formula  symmetry  case  functional  remark  result  experimental value
In2Te5  C2/m  neutral Te vacancy (next to 4 Te), 35-atom cell  mBEEF  -  total spin moment per cell 2 μ_B; highest spin magnetic moment among all atomic sites 0.268 μ_B  -
ZnMn3O7  R-3  Ag substituting for Zn, 1 in 4  r2SCAN+rVV10  not the ground state; doubtful: it includes the strain energy of another functional's geometry  substitutional energy 4.07 eV  -
Hf5MnRh4  P4/mmm  (110) surface, 9.0 Å film  DFT-LDA  doubtful: it includes the strain energy of another functional's geometry  surface formation energy 2.25 J/m^2  -
Mg2PtAg3O6  C2/m  (100) surface, 7.6 Å film  r2SCAN meta-GGA  -  density of states within about 0.2 eV of the Fermi energy 0.426 states/eV per atom  -
MoInO4  P21/c  -  DFT (PBEsol)  -  highest spin magnetic moment among all atomic sites 0.564 μ_B  -
CsVS₃  -  (100) slab, around 10 Å in thickness, indices relative to the ordered structure's axes, outermost S exchanged for O  PBEsol+DMFT  -  largest local d moment surviving at long times in the paramagnet 1.000 μ_B; largest equal-time local magnetic moment of any d shell 1.956 μ_B  -
Ti6RhCu  I4/mmm  (100) surface, 6.4 Å film  HISS  doubtful: it includes the strain energy of another functional's geometry  surface formation energy 2.00 J/m^2  -
Nb3Pd2  I4/mmm  neutral Pd vacancy, 25-atom cell, Pd-rich  r2SCAN+D3(BJ)-ATM  -  formation energy 2.97 eV  -
Sc₄InAlN₆  No. 156  substitutional oxygen on the nitrogen site (ON) (site 1 of 6), 1 out of 24  r2SCAN meta-GGA  -  unit-cell edge length a 3.157 Å; lattice constant c 15.36 Å; average distance from the dopant site to its 6 nearest neighbors 2.274 Å; relative change in mean atomic volume -0.212 %  -
FeSeS  P21/c  neutral Se-on-S antisite, 24-atom cell, from the pure elements  HSE06 hybrid DFT  -  formation energy 0.39 eV  -
Ba₂FeNbO₆  No. 225  substitutional nitrogen on the oxygen site (NO), 1 out of 24  PBEsol+DMFT  not the ground state  largest local d moment surviving at long times in the paramagnet 4.700 μ_B; largest equal-time local magnetic moment of any d shell 4.728 μ_B  -
La₄Ti₃O₁₂  No. 148  substitutional yttrium on the lanthanum site (YLa) (6-fold site), 1 out of 12  DFT-LDA  doubtful: it includes the strain energy of another functional's geometry  substitutional energy -0.01 eV  -
Au₂Cu₂SnBi  No. 107  -  r2SCAN meta-GGA  -  unit-cell edge length a 4.249 Å; lattice constant c 12.75 Å; crystal density 12.25 g/cm3; avg. NN distance rNN 2.696 Å; minimum nearest-neighbour distance 2.608 Å  -
Cu₂InGaS₄  No. 121  substitutional lead on the copper site (PbCu), 1 out of 8  HSE06 hybrid DFT  doubtful: it includes the strain energy of another functional's geometry  substitutional energy 2.66 eV  -
Sc5ZrP6  C2/m  neutral Sc-on-P antisite (site 2 of 2), 36-atom cell  r2SCAN meta-GGA  -  density of states within about 0.4 eV of the Fermi energy 0.345 states/eV per atom  -
Ir₂Co₂NiAl₅  -  (110) slab, film thickness ca. 8 Å, Miller indices {101} in the underlying tetragonal lattice, Pt substitution at the outermost Al positions  DFT-LDA  -  calculated band gap 0.00 eV  -
NbCo₂  No. 194  -  DFT (PBEsol)  -  density of states within about 0.4 eV of the Fermi energy 1.459 states/eV per atom; degree of spin polarisation around EF -6.23 %; highest spin magnetic moment among all atomic sites 0.579 μ_B  -
L21 MnCo₂Si  -  -  BEEF-vdW  -  density of states within about 0.4 eV of the Fermi energy 0.331 states/eV per atom; degree of spin polarisation around EF 80.11 %; highest spin magnetic moment among all atomic sites 2.972 μ_B  ordered moment 3.6 μB (L21, for Mn)
GeS2  P42/nmc  Se substituting for Ge, 1 in 8  r2SCAN+D3(BJ)  -  unit-cell edge length a 3.455 Å; lattice constant c 11.47 Å; average distance from the dopant site to its 4 nearest neighbors 2.421 Å; relative change in mean atomic volume 1.960 %  -
Ti2NbPd  P4/mmm  -  SOGGA  -  calculated band gap 0.00 eV  -
Pt₂CuAl  No. 47  -  WC  -  density of states within about 0.4 eV of the Fermi energy 0.247 states/eV per atom  -
Zr₃ZnIn₂ (110) surface  No. 123  t_film = 8.7 Å  DFT (PBEsol)  -  work function Φ 3.93 eV  -
MoCoNi₂  -  (001) slab, ~8 Å thick ({0001} of the parent hexagonal lattice)  HSE06 hybrid DFT  -  work function Φ 5.15 eV  -
wolframite-type ScNbO₄  -  substitutional gadolinium on the niobium site (GdNb), 1 out of 4  HSE06 hybrid DFT  -  calculated widest DOS gap near the Fermi level EF 3.887 eV; calculated HOMO-LUMO energy gap ΔEHL 0.082 eV; total spin moment per cell 5 μ_B; highest spin magnetic moment among all atomic sites 6.816 μ_B  undoped ScNbO4 (monoclinic wolframite-type, P2/c): band gap 4.8 eV (powder, UV-vis diffuse reflectance)
CdHg₂STe₂  No. 36  -  HSE06 hybrid DFT  -  calculated minimum direct band gap 0.616 eV  -
NdAlH6  R-3m  (11-20) surface, 15.7 Å film  DFT (PBEsol)  doubtful  surface formation energy 0.41 J/m^2  -
Cd₄HgS₄Te  No. 44  -  DFT (PBEsol)  -  Hill-averaged shear modulus GH 15.98 GPa; E_Hill 43.78 GPa; ν_VRH 0.370; longitudinal wave speed cL in a polycrystal 3.696 km s⁻¹; transverse sound velocity vt of the polycrystalline aggregate 1.679 km s⁻¹  -
RhNi (100) surface  No. 141  t_film = 9.0 Å  HSEsol  doubtful: it includes the strain energy of another functional's geometry  surface formation energy 2.83 J/m^2  -
YNbSn (100) surface  No. 129  t_film = 4.2 Å  DFT (PBEsol)  doubtful  density of states within about 0.2 eV of the Fermi energy 1.481 states/eV per atom  -
In₂GaP₃  No. 4  substitutional zinc on the gallium site (ZnGa), 1 out of 4  rev-vdW-DF2  doubtful: it includes the strain energy of another functional's geometry  substitutional energy 0.79 eV  -
TaWGe2Si2  P4/mmm  neutral Ge vacancy, 24-atom cell  r2SCAN+SOC  -  density of states within about 0.4 eV of the Fermi energy 0.366 states/eV per atom  -
Mo3ReS4Se4  Pmm2  neutral Se vacancy (next to 3 Mo), 24-atom cell  r2SCAN+D3(BJ)  -  density of states within about 0.4 eV of the Fermi energy 0.320 states/eV per atom  -